First-principles data

vdW-DF-cx predicts that Pb2ScBiO6 [Fm-3m] (remark: doubtful: it includes the strain energy of another functional's geometry) has a formation energy of -1.68 eV per atom.

PBEsol gives delafossite copper(I) gallium oxide (+1.12% shear strain between [1-100] and [0001]) a calculated band gap of 0.93 eV. Experiment gives unstrained CuGaO2 (R-3m) a band gap of 2.55 eV (powder, optical absorption).